DFT results

compound & space group & system & observed & method & remark & result \\
\hline
baddeleyite-type TaNO & - & Mo on the Ta site (MoTa), 1 in every 8 substituted & - & PBE & - & lattice constant a 5.003 Å; b-axis length 5.048 Å; c lattice constant 5.216 Å; avg. dopant–NN distance (7 neighbors) 2.086 Å; per-atom volume change ΔV/V0 -0.537 % \\
niobium disulfide & P6_3/mmc & - & a = 3.31, c = 11.89 Å (2H) & PBE+D3(BJ) & - & lattice constant a 3.301 Å; c lattice constant 11.50 Å \\
ErTlSeTe & R3m & - & - & PBE & - & lattice constant a 4.333 Å; D_calc 7.482 g/cm³; average nearest-neighbour interatomic distance 3.067 Å; smallest interatomic separation 2.889 Å \\
CuPt-ordered InGaSb2 & - & - & - & PBE & - & lattice constant a 4.546 Å; c lattice constant 22.31 Å; D_calc 5.341 g/cm³; average nearest-neighbour interatomic distance 2.741 Å; smallest interatomic separation 2.692 Å \\
MnBi2Se4 & P-1 & - & - & PBEsol & not the ground state & lattice constant a 4.022 Å; b-axis length 6.833 Å; c lattice constant 13.73 Å \\
Ti2Rh3Co3 & P-4m2 & - & - & PBE & - & lattice constant a 3.718 Å; c lattice constant 7.478 Å \\
InAlP2 & P3m1 & C on the P site (CP) (next to 1 Al and 3 In), 1 in every 18 substituted & - & PBEsol & - & lattice constant a 3.957 Å; c lattice constant 6.551 Å; avg. dopant–NN distance (4 neighbors) 2.135 Å; per-atom volume change ΔV/V0 -2.610 % \\
Zr2Ti2Si3Ge & P1 & - & - & PBEsol & - & lattice constant a 3.679 Å; b-axis length 5.168 Å; c lattice constant 7.272 Å \\
lithium iodide & P6_3mc & - & LiI (Fm-3m): density = 4.06 g/cm³ (activated scintillator); LiI (P63mc): a = 4.514, c = 7.311 Å (film, X-ray diffraction) & PBE & - & lattice constant a 4.574 Å; c lattice constant 7.413 Å; D_calc 3.310 g/cm³; average nearest-neighbour interatomic distance 2.793 Å; smallest interatomic separation 2.793 Å \\
CaMg2S3O12 & P63/m & - & - & r²SCAN & - & lattice constant a 8.301 Å; c lattice constant 7.368 Å; D_calc 2.846 g/cm³; average nearest-neighbour interatomic distance 1.581 Å; average bond length from Ca to its 6 closest atoms 2.402 Å \\
C14 Laves phase TiFe2 & P6_3/mmc & Mo on the Fe site (MoFe) (site 2 of 2), 12.5% Mo doping & - & PBE & - & lattice constant a 4.809 Å; c lattice constant 7.884 Å; avg. dopant–NN distance (6 neighbors) 2.480 Å; per-atom volume change ΔV/V0 3.656 % \\
Hf2SSeTe2 & Cm & Br on the S site (BrS) (site 2 of 2), 1 in every 4 substituted & - & PBE+D3(BJ) & - & lattice constant a 26.42 Å; b-axis length 3.772 Å; c lattice constant 6.528 Å; avg. dopant–NN distance (3 neighbors) 2.776 Å; per-atom volume change ΔV/V0 0.656 % \\
Si & Ia-3 & - & a = 6.64 Å (BC8, phase formed at high pressure) & PBE & - & lattice constant a 6.658 Å \\
GeC3O8 & C2 & B on the C site (BC) (site 2 of 2), 1 in every 6 substituted & - & PBEsol & - & lattice constant a 6.016 Å; b-axis length 5.982 Å; c lattice constant 6.083 Å; avg. dopant–NN distance (4 neighbors) 1.474 Å; per-atom volume change ΔV/V0 2.732 % \\
Li3CaMnN3 & R-3 & - & a = 5.744, c = 18.56 Å (single crystal, 295 K, single-crystal X-ray diffraction) & PBE & - & lattice constant a 5.719 Å; c lattice constant 18.51 Å \\
sinoite (disilicon dinitride oxide) & - & S on the N site (SN), 1 in every 16 substituted & - & PBE & - & lattice constant a 9.127 Å; b-axis length 5.538 Å; c lattice constant 4.926 Å; avg. dopant–NN distance (3 neighbors) 2.231 Å; per-atom volume change ΔV/V0 2.144 % \\
WSiC2 & P3m1 & - & - & r²SCAN & - & lattice constant a 3.108 Å; c lattice constant 11.08 Å \\
PtPdSi2 & Pmn2_1 & Au on the Pd site (AuPd), 1 in every 8 substituted & - & PBE & - & lattice constant a 3.567 Å; b-axis length 5.677 Å; c lattice constant 6.072 Å; avg. dopant–NN distance (10 neighbors) 2.744 Å; per-atom volume change ΔV/V0 0.980 % \\
GaAl5N5P & P3m1 & Hg on the Al site (HgAl) (site 2 of 5), 1 in every 15 substituted & - & LDA & - & lattice constant a 3.197 Å; c lattice constant 16.07 Å; avg. dopant–NN distance (4 neighbors) 2.244 Å; per-atom volume change ΔV/V0 2.580 % \\
NbWCN & Pmm2 & Bi substituting for W, 12.5% Bi & - & PBE & - & lattice constant a 2.906 Å; b-axis length 2.986 Å; c lattice constant 5.133 Å; avg. dopant–NN distance (6 neighbors) 2.428 Å; per-atom volume change ΔV/V0 3.087 % \\
TiTaCo6 & P4/mmm & - & - & PBEsol & - & lattice constant a 3.558 Å; c lattice constant 7.101 Å; D_calc 10.76 g/cm³; average nearest-neighbour interatomic distance 2.498 Å; average bond length from Ta to its 12 closest atoms 2.529 Å \\
MgZnO2 & Cmmm & - & - & PBEsol & - & lattice constant a 7.741 Å; b-axis length 7.802 Å; c lattice constant 3.274 Å; D_calc 4.088 g/cm³; average nearest-neighbour interatomic distance 1.947 Å; smallest interatomic separation 1.941 Å \\
half-Heusler TiPtGe & F-43m & Au substituting for Pt, 1 in 8 & - & PBE & - & lattice constant a 6.005 Å; avg. dopant–NN distance (8 neighbors) 2.644 Å; per-atom volume change ΔV/V0 0.862 % \\
PbSiGe2 & R3m & - & - & PBE & - & lattice constant a 4.227 Å; c lattice constant 21.12 Å; D_calc 5.802 g/cm³; average nearest-neighbour interatomic distance 2.516 Å; smallest interatomic separation 2.417 Å \\
Rb3PtO2 & P4_2/mnm & - & - & PBE & - & lattice constant a 6.501 Å; c lattice constant 7.508 Å; D_calc 5.061 g/cm³; average nearest-neighbour interatomic distance 2.411 Å; smallest interatomic separation 1.945 Å \\
TaSnS2Se2 & P2/m & - & - & PBE+D3(BJ) & - & lattice constant a 5.787 Å; b-axis length 3.550 Å; c lattice constant 6.665 Å; D_calc 6.328 g/cm³; average nearest-neighbour interatomic distance 2.553 Å; β angle of the conventional unit cell 90.85 deg \\
wurtzite aluminum nitride & P6_3mc & - & a = 3.112 Å (wurtzite, 300 K), density = 3230 kg/m³ (wurtzite, 300 K) & PBE & - & lattice constant a 3.136 Å; c lattice constant 5.028 Å; D_calc 3.179 g/cm³; average nearest-neighbour interatomic distance 1.906 Å; average bond length from Al to its 4 closest atoms 1.909 Å \\
WMoS2Se2 & Pm & - & - & r2SCAN+D3(BJ) & - & lattice constant a 5.596 Å; b-axis length 3.233 Å; c lattice constant 12.74 Å \\
CoLiO4 & Cmmm & - & - & PBEsol & - & lattice constant a 6.355 Å; b-axis length 6.398 Å; c lattice constant 2.749 Å; D_calc 3.858 g/cm³; average nearest-neighbour interatomic distance 1.802 Å; average bond length from Li to its 6 closest atoms 1.997 Å \\
RuIr2Si6 & P-3m1 & - & - & r²SCAN & - & lattice constant a 3.986 Å; c lattice constant 9.914 Å \\
NbMo2 & P-3m1 & Ta on the Nb site (TaNb), 1 in every 9 substituted & - & PBEsol & - & lattice constant a 3.033 Å; c lattice constant 6.184 Å; avg. dopant–NN distance (12 neighbors) 2.887 Å; per-atom volume change ΔV/V0 0.058 % \\
FePb2TaO6 & Fm-3m & Mg substituting for Fe, 1 in 4 & - & PBEsol & - & lattice constant a 7.844 Å; avg. dopant–NN distance (6 neighbors) 1.985 Å; per-atom volume change ΔV/V0 -4.949 % \\